According to PET-OMAD-S (machine-learned potential), tetragonal ordered Ta0.75Nb0.25C (I4/mmm) has a modulus of rigidity (Hill average) of 149.0 GPa, an isotropic Young's modulus in the Voigt–Reuss–Hill (VRH) scheme of 383.2 GPa, a C11 of 632.2 GPa, a C12 of 133.0 GPa, a C13 of 131.2 GPa and a C33 of 631.8 GPa.
At the MACE-MPA-0 (machine-learned potential) level, rock salt titanium carbide (Fm-3m) (+1.12% shear deformation between [110] and [001]) shows a lowest q = 0 optical phonon frequency ν_opt (minus sign if imaginary) of 460.2 cm⁻¹.
At the LDA level, rock salt silver chloride shows a νH of 0.440, a polycrystalline longitudinal sound velocity of 3.627 km s⁻¹, a S-wave velocity of the polycrystalline material of 1.192 km s⁻¹ and a Debye temperature from elastic constants of 150.7 K. As measured, it has a Poisson's ratio of 0.41 (cerargyrite), a longitudinal speed of sound of 3.132 km/s (rock salt, 293 K, Hill average of single-crystal constants, ultrasonic pulse), a transverse speed of sound of 1.206 km/s (rock salt, 300 K, Hill average of single-crystal constants, ultrasonic pulse) and a Debye temperature of 180 K (calorimetric, fit at T near theta/2).
At the PBEsol level, zinc blende ZnSe (biaxially strained by +0.8% in the (001) plane) (remark: without LO-TO splitting) shows a highest Γ-point phonon frequency of 208 cm⁻¹. Measurements on unstrained ZnSe (zincblende, F-43m) find a highest zone-centre phonon of 207 cm⁻¹ (Raman scattering).